Computed values

| crystal | symmetry | system | measured | functional | remark | result |
|---|---|---|---|---|---|---|
| titanium niobium silicide (TiNbSi$_{4}$) | Amm2 | -4.5% biaxial strain in the (001) plane | - | r²SCAN+rVV10 | - | density of electronic states g(E) within roughly 0.2 eV on either side of the Fermi level 0.450 states/eV per atom |
| zinc blende AsGa | - | at 3 GPa | AsGa (cubic zinc blende, F-43m) at ambient pressure: a = 5.653 Å (XRD peak at bulk reference position) | DFT (PBEsol) | doubtful | unit-cell edge length a 5.617 Å; nearest-neighbor distance averaged over all atoms 2.432 Å |
| strontium indium arsenide (SrIn$_{2}$As$_{2}$) | P6$_{3}$/mmc | - | a = 4.222, c = 18.11 Å (hexagonal EuIn2P2 type, single crystal, 200 K, single-crystal X-ray diffraction) | r2SCAN meta-GGA | - | unit-cell edge length a 4.258 Å; cell length c 18.20 Å; mass per unit volume 5.426 g/cm^3; nearest-neighbor distance averaged over all atoms 2.810 Å; shortest In–neighbor distance in the first coordination shell 2.722 Å; largest In–ligand distance in the first coordination shell 2.794 Å |
| ordered Hf$_{0.5}$Zr$_{0.5}$Ge$_{0.5}$Si$_{0.5}$O$_{4}$ | I-4 | -0.8% uniaxial strain along [001] | - | DFT (PBEsol) | - | V/N 9.9 Å^3/atom |
| F$_{2}$HfMoN$_{2}$ | P-4m2 | - | - | DFT (PBEsol) | - | total magnetic moment per atom 0.32 μB per atom |
| hexagonal WSi2 | P6222 | -3.6% biaxial strain in the (0001) plane | WSi2 (I4/mmm): highest zone-centre phonon = 450 cm⁻¹ (film, Raman scattering) | PET-OMat-S (machine-learned potential) | without LO-TO splitting | top zone-centre optical mode 449 cm⁻¹ |
| Co$_{6}$Ge$_{5}$HfSi | P6mm | - | - | DFT (PBE) | - | density of electronic states g(E) within roughly 0.4 eV on either side of the Fermi level 0.649 states/eV per atom |
| barium indium telluride (BaIn$_{2}$Te$_{4}$) | - | free-standing 2D crystal | - | GLLB-SC | - | hole effective mass (harmonic mean over directions) 0.365 m_e |
| SnSi6Ge7 | R3 | +1.6% biaxial strain in the (0001) plane, other dimensions held | - | SCAN | - | electron effective mass m* 0.14 m_e |
| tungsten niobium carbide (WNbC$_{2}$) | P4/mmm | - | - | r2SCAN meta-GGA | - | density of electronic states g(E) within roughly 0.2 eV on either side of the Fermi level 0.400 states/eV per atom; Fermi velocity averaged over the Fermi surface 8.177 10⁵ m/s; Voigt–Reuss–Hill shear modulus 199.1 GPa; Young's modulus E in the Hill approximation 502.2 GPa; elastic stiffness coefficient c$_{11}$ 585.7 GPa; elastic stiffness coefficient c$_{12}$ 297.3 GPa |
| ordered LiIn$_{0.5}$Ga$_{0.5}$O$_{2}$ | C2/m | - | - | r2SCAN meta-GGA | - | mass per unit volume 5.490 g/cm^3; nearest-neighbor distance averaged over all atoms 2.041 Å; unit-cell edge length a 9.899 Å; unit-cell parameter b 3.021 Å; cell length c 5.364 Å; angle between the a and c axes of the conventional cell 98.30 deg |
| CoNiSi4 | C2/m | -3% biaxial strain in the (010) plane | - | DFT (PBE) | - | unit-cell edge length a 12.24 Å; unit-cell parameter b 3.890 Å; cell length c 6.398 Å; mass per unit volume 5.094 g/cm^3; nearest-neighbor distance averaged over all atoms 2.269 Å; shortest Si–neighbor distance in the first coordination shell 2.250 Å |